First-principles data

At the HSE06 hybrid DFT level, monoclinic RbTlCuAuI4 [#5] (uniaxial [100] strain of +1%, laterally clamped) shows a lowest q = 0 optical phonon frequency ν_opt (minus sign if imaginary) of 18.76 1/cm. At the DFT (PBEsol) level, tetragonal La6CuAuGa4 [#139] shows a longitudinal acoustic velocity (polycrystalline average) of 3.300 km/s, a S-wave velocity of the polycrystalline material of 1.494 km/s and a Debye characteristic temperature from elastic data of 171.1 K. At the PBEsol+SOC level, tetragonal Sn2PbSi5 [#111] (uniaxially strained by -1.5% along [001]) shows a N(E) within ~0.2 eV of E_F of 0.031 states/eV per atom. According to GW (G0W0@HSE06), tetradymite (Bi2Te2S) (+2.25% shear, axes [1-100] and [0001]) has a calculated direct gap E_g,dir of 0.763 eV. In the lab, unstrained Bi2Te2S (R-3m) shows a band gap of 0.22 eV (polycrystal, from the Seebeck coefficient against temperature). According to HSE06 hybrid DFT, hexagonal ScZr2Ge6 [#191] has a calculated VBM–CBM gap of 0.0 eV. According to r²SCAN+D3(BJ), orthorhombic Be4SO3 [#38] (biaxial ε_∥ = +1%, (001) plane) has a strain energy per atom of 1.861 meV atom⁻¹ and an average in-plane stress (tensile positive) of 3.359 GPa. According to HSE06+D3, monoclinic RhBr3 [#12] (at 4 gigapascals) has an atomic volume of 23 Å^3/atom. At the HISS+SOC level, trigonal V2Ni [#164] shows a N(E) within ~0.2 eV of E_F of 0.439 states/eV per atom. According to HISS+SOC, tetragonal AgHg2GaS4 [#121] (biaxial ε_∥ = +2%, (001) plane) has an atomic volume of 24 Å^3/atom. According to r2SCAN meta-GGA, In3AlPAs3 [R3m] (-1.5% uniaxial strain along [1-100]) has a strain energy per atom of 1.658 meV atom⁻¹ and a uniaxial stress σ (positive in tension) of -1.337 GPa. At the BEEF-vdW level, orthorhombic ScTi2N3 [#71] shows a N(E) within ~0.2 eV of E_F of 0.367 states/eV per atom. At the r2SCAN meta-GGA level, hexagonal MnAl5 [#189] ((0001) plane strained biaxially by +1.5%, remaining dimensions unchanged) shows a lowest q = 0 optical phonon frequency ν_opt (minus sign if imaginary) of 176.3 1/cm. According to DFT (PBEsol), trigonal RaP2O6 [#162] has a lowest q = 0 optical phonon frequency ν_opt (minus sign if imaginary) of 89.42 1/cm, a mean clamped-ion dielectric constant of 3.335, a static refractive index n(0) averaged over directions of 1.826 and a birefringence Δn (n_e − n_o) of 0.007. According to DFT (PBEsol), trigonal In5AlP3As3 [#156] (remark: without LO-TO splitting) has a maximum zone-center phonon frequency (no LO-TO splitting) of 359 1/cm. According to HSEsol, Y2Cu6B [Fm-3m] has a calculated VBM–CBM gap of 0.0 eV. At the DFT (PBEsol) level, tetragonal NiAu2Zn [#123] shows a C13 of 153.2 GPa, a C33 of 202.1 GPa, a C44 of 82.15 GPa, a free-carrier plasma energy averaged over all directions of 4.384 eV, a Drude plasma frequency for light polarized in the basal plane of 4.787 eV and an unscreened plasma frequency along c of 3.441 eV. At the BEEF-vdW level, TaNb2N3 [Cm] shows a ΔE_f of -1.1 eV/atom. At the DFT (PBEsol) level, orthorhombic Al2BP3 [#44] ((001) plane strained biaxially by +2.25%, remaining dimensions unchanged) shows a strain energy per atom of 11.96 meV atom⁻¹ and an average in-plane stress (tensile positive) of 4.774 GPa. According to rMS-RPBEl, tetragonal LuGeS [#129] has an atomic volume of 20 Å^3/atom. At the HISS level, tetragonal K2GaF5 [#123] shows an atomic volume of 17 Å^3/atom. According to PET-MAD-S 1.6+D3(BJ) (machine-learned potential), orthorhombic PbCd4Te5 [#44] has a ΔE_f of -0.5 eV/atom. According to SevenNet-l3i5 (machine-learned potential), SrMn2Sb2 [P-3m1] (+1% biaxial strain in the (0001) plane) (remark: not the ground state; without LO-TO splitting) has a maximum zone-center phonon frequency (no LO-TO splitting) of 128 1/cm. At the WC level, cubic Pt3Rh [#221] shows a N(E) within ~0.2 eV of E_F of 1.836 states/eV per atom and a ⟨v_F⟩ of 3.126 10⁵ m/s. According to optB86b-vdW, orthorhombic Ta2Se5 [#65] has a N(E) within ~0.2 eV of E_F of 0.598 states/eV per atom.